DFT results

Within r2SCAN meta-GGA, the (11-20) surface of TaSi3C4 (P3m1) (4.7 Å film) is found to have a work function of 4.7 eV. Within r2SCAN meta-GGA, a (110) slab of ordered Ta0.5Nb0.5N (Cmc21) (8.2 Å thick) is found to have a work function of 3.0 eV. A (110) slab of TiRhCoAl intermetallic (P4mm) (6.4 Å thick) was studied in revPBE, where its work function equals 4.2 eV. A (11-20) slab of ordered Mg2Si0.5Ge0.5 (R-3m) (6.7 Å thick) was studied in DFT (PBE), where its work function equals 4.1 eV. A (001) slab of Ni (21.1 Å thick) was studied in r2SCAN meta-GGA, where its work function equals 5.0 eV. As measured, the (001) surface of Ni (Fm-3m) has a work function of 5.22 eV ((001) face). Within DFT (PBE), a (110) slab of CsCl-type LaZn (Pm-3m) (13.3 Å thick) is found to have a work function of 3.1 eV. A (11-20) slab of rhombohedral NiS (14.1 Å thick) was studied in DFT (PBEsol), where its work function equals 5.3 eV. A 2D sheet of TaSe2 (tantalum selenide) (P63/mmc) (4-layer) was studied in DFT-LDA, where its work function equals 5.7 eV. In the lab, TaSe2 (P63/mmc) shows a work function of 5.5 eV (film, 4 layers, in-situ ultraviolet photoemission). A 2D sheet of HfSTe (P3m1) (1L) was studied in DFT (PBE), where its work function equals 4.8 eV. A thin (10-10)-oriented layer of MnSb (manganese antimonide) (~10 Å thick, outermost Sb replaced by As) was studied in DFT-LDA, where its work function equals 4.8 eV. A (110) slab of MoAs (molybdenum arsenide) (I41md) (8.2 Å thick) was studied in DFT (PBEsol), where its work function equals 4.5 eV. A (111) film of MgAg3 (about 7 Å thick) was studied in DFT (PBEsol), where its work function equals 4.3 eV.